| Compound | Symmetry | System | Theory | Remark | Result | measured |
|---|---|---|---|---|---|---|
| GeSi5C5Sn | Pmm2 | - | r2SCAN meta-GGA | - | lattice constant a 3.236 Å; lattice constant b 3.246 Å; lattice constant c 14.37 Å; density 4.312 g/cm³; mean distance to the nearest neighbour 1.966 Å | - |
| Sc3RuIr2Al3 | P-62m | - | r2SCAN meta-GGA | - | lattice constant a 7.330 Å; lattice constant c 3.233 Å; density 7.743 g/cm³; mean distance to the nearest neighbour 2.664 Å; shortest distance from Sc to its first shell of neighbours 2.777 Å; longest distance from Sc to its first shell of neighbours 3.233 Å | - |
| MgHgZn2TeSe3 | Cm | +1.5% biaxial strain in the (001) plane | HSE06 hybrid DFT | - | lattice constant a 8.523 Å; lattice constant b 8.580 Å; lattice constant c 7.304 Å; density 5.509 g/cm³; mean distance to the nearest neighbour 2.551 Å; shortest distance from Mg to its first shell of neighbours 2.574 Å | - |
| C10H8ClN3 | P-1 | - | r2SCAN+D3(BJ) | doubtful: two programs disagree under rVV10 | lattice constant a 3.725 Å | a = 3.775, b = 10.059, c = 12.012 Å (single crystal, 100 K, single-crystal X-ray diffraction, on the paper's own axes) |
| SbNS2Cl6 | Immm | - | HSE06+D3 | - | lattice constant a 7.167 Å; lattice constant b 8.039 Å; lattice constant c 9.499 Å; density 2.504 g/cm³; mean distance to the nearest neighbour 2.106 Å; shortest distance from Sb to its first shell of neighbours 2.368 Å | a = 7.07, b = 7.976, c = 9.299 Å (diffraction, on the paper's own axes) |
| ZrNa2SeO6 | R-3 | (0001) plane strained biaxially by +2% | HSE06 hybrid DFT | - | lattice constant a 5.479 Å; lattice constant c 13.01 Å; density 4.599 g/cm³; mean distance to the nearest neighbour 1.959 Å; shortest distance from Zr to its first shell of neighbours 2.079 Å; longest distance from Zr to its first shell of neighbours 2.079 Å | - |
| Ni4HfS4 | I-42m | - | r2SCAN meta-GGA | - | lattice constant a 5.329 Å; lattice constant c 10.41 Å; density 6.081 g/cm³; mean distance to the nearest neighbour 2.221 Å; shortest distance from Hf to its first shell of neighbours 2.392 Å; longest distance from Hf to its first shell of neighbours 2.664 Å | - |
| C18H12ClN3O3 | P-1 | at 2 gigapascals | rVV10 | - | lattice constant a 5.429 Å; lattice constant b 7.042 Å; lattice constant c 17.76 Å; density 1.771 g/cm³; mean distance to the nearest neighbour 1.204 Å; shortest distance from Cl to its first shell of neighbours 1.760 Å | C18H12ClN3O3 (P-1): a = 5.882, b = 7.542, c = 18.054 Å (single crystal, 293 K, single-crystal X-ray diffraction, on the paper's own axes) |
| ZnTa8 | I4/mmm | - | r2SCAN meta-GGA | - | lattice constant a 9.647 Å; lattice constant c 3.428 Å; density 15.75 g/cm³; mean distance to the nearest neighbour 2.835 Å | - |
| ZnPt3La4 | Pmm2 | - | DFT (PBEsol) | - | lattice constant a 3.968 Å; lattice constant b 4.507 Å; lattice constant c 11.10 Å; density 10.09 g/cm³; mean distance to the nearest neighbour 2.940 Å | - |
| PbCd4Se5 | Imm2 | -3% uniaxial strain along [001] | HSE06 hybrid DFT | - | lattice constant a 4.422 Å; lattice constant b 23.00 Å; lattice constant c 6.052 Å; density 5.675 g/cm³; mean distance to the nearest neighbour 2.684 Å; shortest distance from Se to its first shell of neighbours 2.651 Å | - |
| C8H32N4O16P4 | I-4 | at 2 gigapascals | r2SCAN+D3(BJ) | - | lattice constant a 10.15 Å; lattice constant c 9.865 Å; density 1.842 g/cm³; mean distance to the nearest neighbour 1.168 Å; shortest distance from N to its first shell of neighbours 1.032 Å; longest distance from N to its first shell of neighbours 1.041 Å | C8H32N4O16P4 (I-4) at ambient pressure: a = 10.746, c = 10.071 Å (diffraction structure refinement) |
| Ir2Cu2Ag2Ni | P1 | Cm ordering, 46% unlike pairs | r2SCAN meta-GGA | - | lattice constant a 3.735 Å; lattice constant b 4.634 Å; lattice constant c 6.170 Å; density 13.49 g/cm³; mean distance to the nearest neighbour 2.587 Å | - |
| SnPbSe2 | Amm2 | - | r2SCAN+rVV10 | - | lattice constant a 4.325 Å; lattice constant b 4.271 Å; lattice constant c 11.91 Å; density 7.306 g/cm³; mean distance to the nearest neighbour 2.765 Å; shortest distance from Pb to its first shell of neighbours 2.867 Å | - |
| CoLa | P6_3/mmc | (0001) plane strained biaxially by -0.5% | DFT (PBEsol) | - | lattice constant a 4.640 Å; lattice constant c 4.581 Å; density 7.694 g/cm³; mean distance to the nearest neighbour 2.602 Å; shortest distance from Co to its first shell of neighbours 2.291 Å; longest distance from Co to its first shell of neighbours 2.291 Å | - |
| VW3Se8 | Pmm2 | -1.5% biaxial strain in the (010) plane | r2SCAN+D3(BJ) | - | lattice constant a 3.253 Å; lattice constant b 12.97 Å; lattice constant c 5.644 Å; density 8.603 g/cm³; mean distance to the nearest neighbour 2.499 Å; shortest distance from Se to its first shell of neighbours 2.461 Å | - |
| 27H-SiC | P3m1 | +0.5% biaxial strain in the (0001) plane | HSE06 hybrid DFT | - | lattice constant a 3.089 Å; lattice constant c 67.79 Å; density 3.209 g/cm³; mean distance to the nearest neighbour 1.887 Å; shortest distance from C to its first shell of neighbours 1.886 Å; longest distance from C to its first shell of neighbours 1.892 Å | unstrained SiC (27H, P3m1): a = 3.079, c = 67.996 Å; unstrained SiC (trigonal): density 3217 kg/m³ (293 K) |
| C10H4Br2N4S4 | P2_1/c | - | r2SCAN+D3(BJ) | - | lattice constant a 11.35 Å; lattice constant b 6.040 Å; lattice constant c 11.04 Å; density 2.162 g/cm³; mean distance to the nearest neighbour 1.349 Å; β of the conventional cell 108.1 ° | a = 11.234, b = 6.05, c = 11.38 Å (single crystal, 296 K, single-crystal X-ray diffraction, on the paper's own axes) |
| InCd2Sc3 | P4/mmm | - | r2SCAN meta-GGA | - | lattice constant a 3.530 Å; lattice constant c 10.62 Å; density 5.955 g/cm³; mean distance to the nearest neighbour 3.053 Å; shortest distance from Cd to its first shell of neighbours 3.039 Å; longest distance from Cd to its first shell of neighbours 3.060 Å | - |
| Rb3RhH6 | Fm-3m | at 3 GPa | HSE06 hybrid DFT | - | lattice constant a 8.440 Å; density 4.037 g/cm³; mean distance to the nearest neighbour 2.016 Å; shortest distance from Rh to its first shell of neighbours 1.650 Å; longest distance from Rh to its first shell of neighbours 1.650 Å; change in volume -9.481 % | - |
| V3WCo4Ge4 | Pm | - | r2SCAN meta-GGA | - | lattice constant a 6.059 Å; lattice constant b 3.628 Å; lattice constant c 6.938 Å; density 9.397 g/cm³; mean distance to the nearest neighbour 2.377 Å; β of the conventional cell 90.12 ° | - |
| ordered Hf0.5Ti0.5S2 | P-3m1 | - | r2SCAN+D3(BJ) | - | lattice constant a 3.529 Å; lattice constant c 46.16 Å; density 4.730 g/cm³; mean distance to the nearest neighbour 2.482 Å | - |
| AgNa5As2S8 | Pm | under uniaxial strain of +0.75% in the [010] direction | r2SCAN meta-GGA | - | lattice constant a 6.805 Å; lattice constant b 8.158 Å; lattice constant c 7.437 Å; density 2.531 g/cm³; mean distance to the nearest neighbour 2.363 Å; shortest distance from Na to its first shell of neighbours 2.683 Å | - |
| NiFe2 | Immm | - | DFT (PBEsol) | - | lattice constant a 2.505 Å; lattice constant b 3.385 Å; lattice constant c 7.806 Å; density 8.549 g/cm³; mean distance to the nearest neighbour 2.469 Å; shortest distance from Ni to its first shell of neighbours 2.469 Å | - |
| MnCa2O3 | Immm | - | r2SCAN meta-GGA | - | lattice constant a 3.299 Å; lattice constant b 4.719 Å; lattice constant c 9.874 Å; density 3.956 g/cm³; mean distance to the nearest neighbour 2.292 Å; shortest distance from O to its first shell of neighbours 2.264 Å | - |
| MnCa2Br6 | R-3 | - | r2SCAN+rVV10 | - | lattice constant a 7.093 Å; lattice constant c 18.77 Å; density 3.743 g/cm³; mean distance to the nearest neighbour 2.748 Å | - |
| V3TaTi2C4 | P-3m1 | at 16 gigapascals | r2SCAN meta-GGA | - | lattice constant a 2.973 Å; lattice constant c 14.15 Å; density 7.322 g/cm³; mean distance to the nearest neighbour 2.029 Å; shortest distance from Ta to its first shell of neighbours 2.192 Å; longest distance from Ta to its first shell of neighbours 2.192 Å | - |
| LiNbO3-type zinc metagermanate | R3c | at 4.5 gigapascals | HSE06 hybrid DFT | - | lattice constant a 4.992 Å; lattice constant c 12.95 Å; density 6.632 g/cm³; mean distance to the nearest neighbour 1.881 Å; shortest distance from Zn to its first shell of neighbours 1.971 Å; longest distance from Zn to its first shell of neighbours 1.971 Å | - |
| PtCuAl6 | P4/mmm | at 3 GPa | r2SCAN meta-GGA | - | lattice constant a 3.920 Å; lattice constant c 7.581 Å; density 5.994 g/cm³; mean distance to the nearest neighbour 2.656 Å; shortest distance from Al to its first shell of neighbours 2.617 Å; longest distance from Al to its first shell of neighbours 2.840 Å | - |
| CoLaGe3 | I4mm | (001) plane strained biaxially by +1% | r2SCAN meta-GGA | - | lattice constant a 4.382 Å; lattice constant c 9.776 Å; density 7.356 g/cm³; mean distance to the nearest neighbour 2.497 Å; shortest distance from Co to its first shell of neighbours 2.292 Å; longest distance from Co to its first shell of neighbours 2.366 Å | unstrained CoLaGe3 (I4mm): a = 4.35, c = 9.868 Å (diffraction) |
| ZnBa2F6 | I4/mmm | (110) plane strained biaxially by -1% | HSE06 hybrid DFT | - | lattice constant a 4.138 Å; lattice constant c 16.05 Å; density 5.488 g/cm³; mean distance to the nearest neighbour 2.265 Å; shortest distance from Zn to its first shell of neighbours 1.951 Å; longest distance from Zn to its first shell of neighbours 2.069 Å | - |
| Mo3NbTiTa | P2/m | - | r2SCAN meta-GGA | - | lattice constant a 6.465 Å; lattice constant b 3.197 Å; lattice constant c 10.04 Å; density 10.24 g/cm³; mean distance to the nearest neighbour 2.730 Å; β of the conventional cell 107.6 ° | - |